Computed values

formula	space group	system	theory	result	observed
Ti2Ru5Al3	P-1	-	HSE06	density of states within about 0.4 eV of the Fermi level 0.376 states/eV per atom	-
Mg8Ag2In	Imm2, No. 44	Sn_In, on 1 of 4 sublattice sites	optB88-vdW	density of states within about 0.4 eV of the Fermi level 0.337 states/eV per atom	-
Y3InO	P63/mmc, No. 194	neutral v_O, 30-atom host supercell	TM	density of states within about 0.4 eV of the Fermi level 0.890 states/eV per atom	-
RbCo2Se2	I4/mmm, No. 139	-	PBEsol	density of states within about 0.4 eV of the Fermi level 0.853 states/eV per atom; spin polarisation near the Fermi level 24.59 %; largest spin moment on one atom 0.807 μB	ordered moment = 0.59 μB (single crystal, for Co, SQUID-VSM magnetisation)
Si2GeSn	Pmm2	As substituting for Sn (next to 2 Ge and 2 Sn), 1 in 8	optPBE-vdW	density of states within about 0.4 eV of the Fermi level 0.171 states/eV per atom	-
La6GeTe3S2	C2/m, No. 12	-	r2SCAN	density of states within about 0.4 eV of the Fermi level 0.460 states/eV per atom	-
Au12CuIn3	Amm2, No. 38	neutral N_i, 32-atom host supercell	vdW-DF3-opt1	density of states within about 0.4 eV of the Fermi level 0.310 states/eV per atom	-
Ca3Ni4Si4	I-43m, No. 217	neutral v_Ca, 33-atom host supercell	PBEsol	density of states within about 0.4 eV of the Fermi level 0.530 states/eV per atom	-